DFT results

Crystal & Space group & System & observed & Theory & Mean atomic volume [Å^3/atom] \\
\hline
rhombohedral In$_2$Ge$_2$S$_3$ & R3m, no. 160 & - & - & r2SCAN+rVV10 & 23.7 \\
tetragonal Mn$_3$Cu intermetallic & P4/nmm, no. 129 & - & - & r²SCAN & 13.7 \\
ErH6B & Pban & - & - & r2SCAN+rVV10 & 8.4 \\
BaTi5GaN2 & Pbcm & - & - & r²SCAN & 19.2 \\
Cr6Ga3CN2 & P6322 & - & - & r²SCAN & 11.7 \\
LiMn4Ir2Pt5 & P4/mmm & - & - & r²SCAN & 14.3 \\
trigonal gallium germanide Ga$_2$Ge$_7$ & P$\bar{3}$m1, no. 164 & - & - & r²SCAN & 22.5 \\
rhombohedral AgCuFeCrO$_4$ & R3m, no. 160 & - & - & r2SCAN+U & 11.7 \\
Pa2CrSi2 & Pbam & no spin & - & r²SCAN & 18.5 \\
SrCuAsF7 & P21/c & - & - & r²SCAN & 16.4 \\
monoclinic manganese phosphide Mn$_3$P$_2$ & C2/m, no. 12 & - & - & r2SCAN+rVV10 & 13.3 \\
rhombohedral In$_3$As$_4$F$_9$ & R$\bar{3}$m, no. 166 & - & - & r2SCAN+rVV10 & 21.6 \\
SrNi4Si & Pnma & - & - & r²SCAN & 15.0 \\
orthorhombic bismuth gallium oxide BiGaO$_3$ & Cmc2$_1$, no. 36 & - & - & r2SCAN+rVV10 & 12.8 \\
monoclinic scandium vanadium molybdenum oxide ScVMoO$_7$ & P2$_1$/c, no. 14 & - & - & r2SCAN+rVV10 & 15.2 \\
cubic iron cobalt antimonide Fe$_7$Co$_8$Sb & Pm$\bar{3}$m, no. 221 & - & - & r²SCAN & 12.0 \\
orthorhombic indium ruthenium oxide InRuO$_3$ & Pnma, no. 62 & - & - & r2SCAN+rVV10 & 11.0 \\
orthorhombic copper niobium oxide Cu$_2$NbO$_3$ & Pca2$_1$, no. 29 & - & - & r²SCAN & 11.6 \\
monoclinic tungsten germanide W$_3$Ge$_2$ & C2/m, no. 12 & - & - & r²SCAN & 18.9 \\
monoclinic Al$_2$SiO$_5$ & Cc, no. 9 & - & Al2SiO5 (P-1): volume = 9.19 Å³/atom (diffraction) & r²SCAN & 8.4 \\
rhombohedral Ta$_2$MoFe$_6$ intermetallic & R$\bar{3}$m, no. 166 & - & - & r²SCAN & 13.4 \\
tetragonal Ba$_5$CAs$_2$ & I4$_1$/a, no. 88 & - & - & r²SCAN & 47.0 \\
Co4Ni & I4/m & - & - & r²SCAN & 10.7 \\
monoclinic Lu$_2$Fe$_4$GeSiC$_2$ & Cm, no. 8 & - & - & r²SCAN & 13.5 \\
Sc6Ni8Ir8Si7 & Fm-3m & - & - & r²SCAN & 14.1 \\
trigonal nickel aluminum germanide NiAl$_3$Ge$_3$ & P3m1, no. 156 & - & - & r²SCAN & 19.0 \\
hexagonal Si$_3$BN$_5$ & P$\bar{6}$, no. 174 & - & - & r²SCAN & 10.2 \\
tetragonal GeO$_2$ & P4$_1$2$_1$2, no. 92 & nonmagnetic calculation & GeO2 (P42/mnm): volume = 9.26 Å³/atom (diffraction) & r2SCAN+rVV10 & 14.0 \\
TiVN2 & R-3m & - & - & r²SCAN & 9.3 \\
orthorhombic MgPNS$_2$ & Cmc2$_1$, no. 36 & - & - & r2SCAN+rVV10 & 20.0 \\
orthorhombic GaSi$_2$Sb & Pmn2$_1$, no. 31 & - & - & r2SCAN+rVV10 & 24.2 \\
CaLa2MoO6 & P21/c & - & - & r²SCAN & 14.0 \\